Computed values

1. AlTaO4 (aluminum tantalate) (P2/c): r²SCAN lowest Γ-point phonon frequency excluding acoustic modes (imaginary reported as negative) 122.4 1/cm, average high-frequency dielectric constant 4.248, isotropically averaged refractive index n(λ → ∞) 2.061
2. chalcopyrite-type zinc silicon phosphide, -3% axial strain along [110] at fixed cross-section: PBEsol strain energy 9.614 meV/atom, uniaxial normal stress (compression negative) -5.615 GPa
3. Al5W (R32): SCAN DOS near E_F (about ±0.2 eV) 0.250 states/eV per atom
4. Zn4SSeTe2 (Cm): PBEsol average electron effective mass 0.10 mₑ
5. ZnO (zinc oxide) (P63mc), biaxially strained by +1% in the (11-20) plane: r²SCAN+D4 strain energy 1.432 meV/atom, mean in-plane stress σ_∥ (positive = tensile) 1.989 GPa
6. KSnSeS2 (P1): LDA formation energy per atom -0.72 eV/atom
7. ordered In0.5Ga0.5S (P21/m), biaxially strained by +0.8% in the (010) plane: r²SCAN V/N 28.7 Å3/atom
8. GaAl3N4 (P-43m), at 5 GPa: DD-RSH-CAM calculated direct band gap 5.465 eV [lab value: Al0.75Ga0.25N (alloy, wurtzite, P63mc): band gap = 5.25 eV (film, 300 K, deep-UV photoluminescence)]
9. Hg2Mg3S2Te3 (R3m): HSE06 calculated direct band gap 0.438 eV
10. GeYZr (P4/nmm): PBEsol lowest Γ-point phonon frequency excluding acoustic modes (imaginary reported as negative) 97.71 1/cm
11. Ag2CoSn (P63/mmc), lattice parameters set to Mg2CoSn values: MACE-MPA-0 (machine-learned potential) (remark: without LO-TO splitting) ω_max(Γ) 178 1/cm
12. Be2S4TeZn3 (R3m): PBEsol formation energy per atom -0.74 eV/atom
13. VNiC (P-62m), on the lattice of TiNiC: HSE06 DOS near E_F (about ±0.2 eV) 0.125 states/eV per atom, spin polarization near the Fermi level 22.68 %, largest single-site spin moment (m_max) 1.234 μB
14. CdLiNaO2 (C2/m), biaxially strained by +2.25% in the (001) plane: HSE06 longest Cd–X distance (X = first-shell neighbor) 2.161 Å, strain component in the direction normal to (001) -1.482 %
15. Mo2O8W (P-3m1): rVV10 bulk modulus B 43 GPa
16. FInMoO4 (C2/m), 6 GPa: DD-RSH-CAM calculated bandgap energy 7.04 eV
17. SrNb2O6 (C2/m): r²SCAN V/N 14.7 Å3/atom [lab value: SrNb2O6 (P21/c): volume = 13.18 Å³/atom (diffraction)]
18. VGeAs (I4mm): SCAN DOS near E_F (about ±0.2 eV) 0.498 states/eV per atom, average Fermi velocity 3.302 10⁵ m/s
19. CdPRb (P-6m2): PBEsol+D3(BJ) average electron effective mass 0.06 mₑ
20. Au3Pt (I4/mmm): PBEsol phonon-limited in-plane resistivity ρ_ab at 300 K 2.661 μΩ·cm, c-axis electron-phonon resistivity at 300 K 2.052 μΩ·cm, electron-phonon interaction constant lambda 0.106, electronic MFP λ_e (T = 300 K) 45.23 nm
21. AuCsS (Cmcm): r²SCAN (remark: without LO-TO splitting) ω_max(Γ) 329 1/cm
22. BrCl4IK2Th (Cm): MS0 formation energy per atom -2.07 eV/atom
23. AlNi4Zn3 (I4/mmm): PBEsol formation energy per atom -0.37 eV/atom
24. F6Ga2KRb (P1): PBEsol transverse elastic wave velocity in the polycrystal 1.667 km/s, Debye temperature derived from elastic moduli 210.2 K
25. Pt5S3Se5Te2 (P3m1): r²SCAN-L calculated bandgap energy 0.00 eV
26. AlCr6Ge (Pm-3): r²SCAN theoretical density 7.240 g/cm^3, mean nearest-neighbour distance 2.340 Å, lattice constant a 4.553 Å, mean distance between the chromium site and the 14 closest atoms 2.646 Å
27. L21 Co2NbSn: MS2 DOS near E_F (about ±0.2 eV) 0.418 states/eV per atom, average Fermi velocity 3.354 10⁵ m/s, spin polarization near the Fermi level 86.66 %, largest single-site spin moment (m_max) 1.323 μB
28. CsN3 (cesium azide) (P4/mmm): MS0 calculated direct band gap 4.259 eV
29. ZnCd3Te4 (R3m): HSE06 calculated bandgap energy 1.57 eV
30. CaO (calcium oxide) (P42/mnm): B3LYP calculated bandgap energy 4.88 eV [lab value: CaO (Fm-3m): optical gap = 6.9 eV (at an unstated temperature)]
31. fluorite-type CrO2 (Fm-3m): HSE06 calculated bandgap energy 1.36 eV
32. LuPd2Ga2 (I4/mmm): SevenNet-l3i5 (machine-learned potential) (remark: doubtful: the cell is unstable against strain in DFT) C11 101.3 GPa, C12 111.5 GPa, C13 104.3 GPa, C33 154.4 GPa, C44 19.95 GPa